MACE-MPA-0+D3(BJ) (machine-learned potential) predicts that ordered Zr₀.₅Ti₀.₅S₂ in P-3m1 (under biaxial strain of +1.2% in the (0001) plane) (remark: without LO-TO splitting) has a highest zone-center phonon frequency of 335 cm⁻¹. LDA gives Pb₂HfZrO₆ in P4/mmm (pressure: 8 GPa) a calculated band gap of 2.36 eV. PBEsol predicts that PtPdSi in F-43m has a volume of 16.7 Å³ per atom. LDA gives ordered HfS₀.₅Se₁.₅ in P3m1 (remark: doubtful: it includes the strain energy of another functional's geometry) a formation energy of -1.42 eV per atom. SevenNet-l3i5 (machine-learned potential) gives Cr6PAs5 in R32 (remark: without LO-TO splitting) a highest zone-center phonon frequency of 310 cm⁻¹. PBE predicts that NbWS3Te in P3m1 (-1.5% biaxial strain in the (0001) plane) has a calculated band gap of 0.00 eV. PBE gives a sheet of ZrTe2 a mean distance to the nearest neighbour of 2.917 Å, a height between the outermost atoms of 3.610 Å, a lattice constant a of 3.969 Å and a mean distance from the Zr site to its 6 nearest neighbours of 2.917 Å. PET-OMat-S (machine-learned potential) predicts that Hg3STe2 in P3m1 has a shear modulus (Hill average) of 13.06 GPa, a Young's modulus (Hill average) of 34.98 GPa, an elastic constant C11 of 56.40 GPa, an elastic constant C12 of 25.88 GPa, an elastic constant C13 of 24.66 GPa and an elastic constant C33 of 63.74 GPa. MACE-MPA-0 (machine-learned potential) gives LiInS₂ (lithium indium sulfide) in P3m1 an elastic constant C44 of 12.10 GPa, a Poisson's ratio (Hill average) of 0.309, a longitudinal speed of sound in a polycrystal of 4.082 km/s, a transverse speed of sound in a polycrystal of 2.145 km/s and an elastic Debye temperature of 248.7 K. Experimentally, Si0.5Ge0.5 (diamond-type random alloy, Fd-3m) has a highest zone-centre phonon of 490 cm⁻¹ (film, 300 K, Raman scattering). PET-OMAD-S (machine-learned potential) gives 2H-Si₀.₅Ge₀.₅ (remark: without LO-TO splitting) a highest zone-center phonon frequency of 400 cm⁻¹. r2SCAN predicts that W₂NbCN₂ in Cm (Cm ordering, 56% unlike pairs) has a volume of 11.2 Å³ per atom. Experiment gives SiC (phase not stated) a band gap of 2.3 eV (298 K, one of two polymorphs). PBE+D4 predicts that SiC (silicon carbide) in R-3m has a calculated band gap of 0.65 eV.